{"formula": "InN", "sg": "Cmc2_1", "xc": "PET-OMAD-S (machine-learned potential)", "Voigt–Reuss–Hill shear modulus [GPa]": 48.51, "isotropic Young's modulus in the Voigt–Reuss–Hill (VRH) scheme [GPa]": 129.3, "elastic constant C11 [GPa]": 198.3, "elastic constant C12 [GPa]": 102.5, "elastic constant C13 [GPa]": 86.64, "elastic constant C33 [GPa]": 214.1}
{"formula": "B2NAs", "sg": "P-4m2", "xc": "PBEsol", "Voigt–Reuss–Hill shear modulus [GPa]": 173.8, "isotropic Young's modulus in the Voigt–Reuss–Hill (VRH) scheme [GPa]": 406.9, "elastic constant C11 [GPa]": 438.0, "elastic constant C12 [GPa]": 54.94, "elastic constant C13 [GPa]": 106.6, "elastic constant C33 [GPa]": 445.4}
{"formula": "fluorite-type SrCl2", "measured": "shear modulus = 14.41 GPa (fluorite, single crystal, 298 K, isotropic Hill average from single-crystal elastic constants, Brillouin scattering), C11 = 68 GPa (fluorite, single crystal, 300 K, ultrasonic), C12 = 16.4 GPa (195 K, ultrasonic pulse echo), C44 = 9.72 GPa", "xc": "PBEsol", "Voigt–Reuss–Hill shear modulus [GPa]": 14.94, "isotropic Young's modulus in the Voigt–Reuss–Hill (VRH) scheme [GPa]": 39.64, "elastic constant C11 [GPa]": 72.86, "elastic constant C12 [GPa]": 20.88, "elastic constant C44 [GPa]": 10.13, "ω_max(Γ) of the simulation cell [cm-1]": 207.6}
{"formula": "rutile GeO2", "sg": "P42/mnm", "case": "+3% biaxial strain in the (100) plane", "measured": "unstrained GeO2 (rutile structure, P42/mnm): shear modulus = 150.8 GPa (298 K, isotropic average); unstrained GeO2 (tetragonal, P42/mnm): Young's modulus = 378 GPa, Poisson's ratio = 0.26", "xc": "PBEsol", "Voigt–Reuss–Hill shear modulus [GPa]": 125.6, "isotropic Young's modulus in the Voigt–Reuss–Hill (VRH) scheme [GPa]": 311.5, "energy relative to the unstrained structure [meV atom⁻¹]": 20.08, "average in-plane stress (tensile positive) [GPa]": 11.33, "ν_H": 0.241}
{"formula": "γ-CuI", "sg": "F-43m", "measured": "C11 = 45.1 GPa (sphalerite), C12 = 30.7 GPa (sphalerite), C44 = 18.2 GPa (sphalerite)", "xc": "vdW-DF", "Voigt–Reuss–Hill shear modulus [GPa]": 9.85, "isotropic Young's modulus in the Voigt–Reuss–Hill (VRH) scheme [GPa]": 26.79, "elastic constant C11 [GPa]": 38.77, "elastic constant C12 [GPa]": 28.36, "elastic constant C44 [GPa]": 15.08, "ν_H": 0.360}
{"formula": "SnCdSe2", "sg": "R-3m", "xc": "PET-OMAD-S (machine-learned potential)", "Voigt–Reuss–Hill shear modulus [GPa]": 22.77, "isotropic Young's modulus in the Voigt–Reuss–Hill (VRH) scheme [GPa]": 60.57, "elastic constant C11 [GPa]": 90.07, "elastic constant C12 [GPa]": 43.23, "elastic constant C13 [GPa]": 47.90, "elastic constant C33 [GPa]": 77.62}
{"formula": "Al4As3Sb", "sg": "I-42m", "xc": "PET-OMAD-S (machine-learned potential)", "Voigt–Reuss–Hill shear modulus [GPa]": 34.72, "isotropic Young's modulus in the Voigt–Reuss–Hill (VRH) scheme [GPa]": 87.78, "elastic constant C11 [GPa]": 93.21, "elastic constant C12 [GPa]": 46.40, "elastic constant C13 [GPa]": 46.63, "elastic constant C33 [GPa]": 92.77}
{"formula": "antifluorite Mg2Ge", "sg": "Fm-3m", "case": "under 3 GPa", "measured": "Mg2Ge (Fm-3m) at ambient pressure: shear modulus = 46.9 GPa (single crystal, isotropic average of measured single-crystal elastic constants), C11 = 117.9 GPa (sound velocities), C12 = 23 GPa (single crystal, 298 K, adiabatic), C44 = 46.5 GPa", "xc": "PBE", "Voigt–Reuss–Hill shear modulus [GPa]": 48.03, "isotropic Young's modulus in the Voigt–Reuss–Hill (VRH) scheme [GPa]": 114.8, "elastic constant C11 [GPa]": 125.8, "elastic constant C12 [GPa]": 31.34, "elastic constant C44 [GPa]": 48.56, "ν_H": 0.195}
{"formula": "LaScP2", "sg": "P4/mmm", "xc": "PET-OMAD-S (machine-learned potential)", "Voigt–Reuss–Hill shear modulus [GPa]": 33.51, "isotropic Young's modulus in the Voigt–Reuss–Hill (VRH) scheme [GPa]": 87.60, "ω_max(Γ) of the simulation cell [cm-1]": 294.2, "mixing enthalpy with respect to Fm-3m LaP and Fm-3m ScP [meV atom⁻¹]": 164.7, "ν_H": 0.307, "longitudinal wave velocity of the polycrystalline aggregate [km/s]": 5.212}
{"formula": "AlAs", "measured": "shear modulus = 44 GPa, Young's modulus = 116 GPa, C11 = 119.3 GPa (zinc blende, 300 K), C12 = 57 GPa, C44 = 59 GPa", "xc": "PET-OMAD-S (machine-learned potential)", "Voigt–Reuss–Hill shear modulus [GPa]": 36.71, "isotropic Young's modulus in the Voigt–Reuss–Hill (VRH) scheme [GPa]": 93.23, "elastic constant C11 [GPa]": 99.95, "elastic constant C12 [GPa]": 51.20, "elastic constant C44 [GPa]": 48.32, "ω_max(Γ) of the simulation cell [cm-1]": 373.7}
{"formula": "AlBP2", "sg": "P-4m2", "case": "ε_biax = -0.75% in the (110) plane", "xc": "PBEsol", "Voigt–Reuss–Hill shear modulus [GPa]": 75.18, "isotropic Young's modulus in the Voigt–Reuss–Hill (VRH) scheme [GPa]": 186.4, "energy relative to the unstrained structure [meV atom⁻¹]": 1.250, "average in-plane stress (tensile positive) [GPa]": -1.591, "ν_H": 0.240}
{"formula": "CdO", "sg": "Fm-3m", "case": "under 8 GPa", "xc": "PBEsol", "Voigt–Reuss–Hill shear modulus [GPa]": 54.82, "isotropic Young's modulus in the Voigt–Reuss–Hill (VRH) scheme [GPa]": 149.6, "elastic constant C11 [GPa]": 285.6, "elastic constant C12 [GPa]": 132.8, "elastic constant C44 [GPa]": 43.79, "ν_H": 0.364}
{"formula": "BaMg2Si2", "sg": "I4/mmm", "xc": "PET-OMAD-S (machine-learned potential)", "Voigt–Reuss–Hill shear modulus [GPa]": 40.80, "isotropic Young's modulus in the Voigt–Reuss–Hill (VRH) scheme [GPa]": 95.37, "elastic constant C11 [GPa]": 104.3, "elastic constant C12 [GPa]": 18.90, "elastic constant C13 [GPa]": 24.67, "elastic constant C33 [GPa]": 87.56}
{"formula": "Zr2N2S", "sg": "P-3m1", "case": "ε_biax = +3% in the (0001) plane", "xc": "PBEsol", "Voigt–Reuss–Hill shear modulus [GPa]": 77.92, "isotropic Young's modulus in the Voigt–Reuss–Hill (VRH) scheme [GPa]": 197.3, "elastic constant C11 [GPa]": 235.3, "elastic constant C12 [GPa]": 100.5, "elastic constant C13 [GPa]": 90.20}
{"formula": "MgO", "measured": "shear modulus = 130.3 GPa (periclase, 298 K, isotropic average), Young's modulus = 310 GPa (ceramic, 298 K), C11 = 296.8 GPa (single crystal, Brillouin light scattering), C12 = 95.36 GPa, C44 = 155.8 GPa (single crystal, 300 K), Poisson's ratio = 0.18 (298 K)", "xc": "PET-OMAD-S (machine-learned potential)", "Voigt–Reuss–Hill shear modulus [GPa]": 126.8, "isotropic Young's modulus in the Voigt–Reuss–Hill (VRH) scheme [GPa]": 302.2, "elastic constant C11 [GPa]": 295.9, "elastic constant C12 [GPa]": 97.24, "elastic constant C44 [GPa]": 149.3, "ν_H": 0.192}
{"formula": "TiSiC2", "sg": "R3m", "case": "uniaxial strain ∥ [1-100]: +1%", "xc": "PBEsol", "Voigt–Reuss–Hill shear modulus [GPa]": 65.94, "isotropic Young's modulus in the Voigt–Reuss–Hill (VRH) scheme [GPa]": 176.9, "energy relative to the unstrained structure [meV atom⁻¹]": 1.006, "applied uniaxial stress (σ > 0 for tension) [GPa]": 2.912, "ν_H": 0.341}